Calculated properties

compound & symmetry & case & functional & remark & result & expt. \\
\hline
rhombohedral ordered In$_{0.5}$Ga$_{0.5}$Se & R3m, no. 160 & nanosheet, 2 ML & PBE+D3(BJ) & - & calculated direct band gap 1.090 eV & - \\
monoclinic GeSi$_2$N$_4$ & Pm, no. 6 & O incorporated on the N sublattice (O$_{\mathrm{N}}$) (site 2 of 8), 1 of 16 replaced & DFT-PBEsol & - & substitutional energy -0.1 eV & - \\
trigonal ordered ZnSe$_{0.5}$Te$_{0.5}$ & P3m1, no. 156 & neutral antisite Se on the Zn sublattice (Se$_{\mathrm{Zn}}$) (next to 1 Se and 3 Te), 36-atom supercell, referenced to the pure elements & DFT (LDA) & doubtful: it includes the strain energy of another functional's geometry & formation energy 2.3 eV & - \\
tr6-CaSi$_2$ & - & Sr incorporated on the Ca sublattice (Sr$_{\mathrm{Ca}}$), 1 of 8 replaced & DFT-r2SCAN & - & unit-cell edge length a 3.881 angstrom; cell parameter along the c axis 30.54 angstrom; average distance from the dopant site to its 7 nearest neighbors 3.133 angstrom; change in average atomic volume 1.405 % & - \\
(010)-oriented orthorhombic MnFeCo$_2$ surface & Imm2, no. 44 & 4.0 Å thick film & DFT-PBEsol & doubtful & DOS within ~0.2 eV of E$_F$ 0.954 states/eV per atom & - \\
(11-20)-oriented rhombohedral TiHfCN surface & R3m, no. 160 & 6.3 Å thick film & SevenNet-l3i5 (machine-learned potential) & - & surface energy 2.7 J m⁻² & - \\
Zr3S4Se2 & C2/m & sheet, 2 layers & r2SCAN+rVV10 & doubtful & effective mass of electrons 0.48 mₑ & - \\
Fe$_2$AlB$_2$ MAB phase & - & neutral antisite Al on the Fe sublattice (Al$_{\mathrm{Fe}}$), 25-atom supercell, referenced to the pure elements & DFT-PBE & - & formation energy 2.1 eV & - \\
(11-20)-oriented trigonal ordered In$_{0.5}$Ga$_{0.5}$N surface & P3m1, no. 156 & 5.0 Å thick film & HSE06@PBE & - & calculated energy gap 1.6 eV & In0.5Ga0.5N (alloy, wurtzite, P63mc): band gap = 1.75 eV (film, 295 K, optical absorption) \\
(010)-oriented orthorhombic Al$_2$O$_3$ surface & Pnnm, no. 58 & 19.4 Å thick film & DFT-PBE & - & avg. NN distance r$_{NN}$ 1.728 angstrom; distance between the top and bottom atomic planes of the slab 18.86 angstrom; minimum distance between any two atoms 1.686 angstrom & - \\
(100)-oriented monoclinic ordered W$_{0.5}$Mo$_{0.5}$Si$_2$ surface & C2/m, no. 12 & 3.9 Å thick film & DFT-PBE & doubtful: it includes the strain energy of another functional's geometry & surface energy 2.4 J m⁻² & - \\
(001)-oriented tetragonal MoGe$_2$ surface & - & 4.1 Å thick film & DFT-PBE & doubtful: it includes the strain energy of another functional's geometry & surface energy 1.3 J m⁻² & - \\